hexagonal CoPaGeH2 (space group P-6m2, hexagonal)
functional: r2SCAN+rVV10
net magnetic moment: 0.00 μB/atom

AcNiAl2 (space group Cmcm)
functional: r²SCAN
formation energy: -0.54 eV/atom

monoclinic GePN3 (space group C2/c, monoclinic)
functional: r2SCAN+rVV10
formation energy: -0.32 eV/atom

cubic TaCs3S4 (space group I-43m, cubic)
functional: GGA-PBE
volume: 39.0 Å³/atom
measured: TaCs3S4 (Pnma): volume = 35.46 Å³/atom (153 K, diffraction)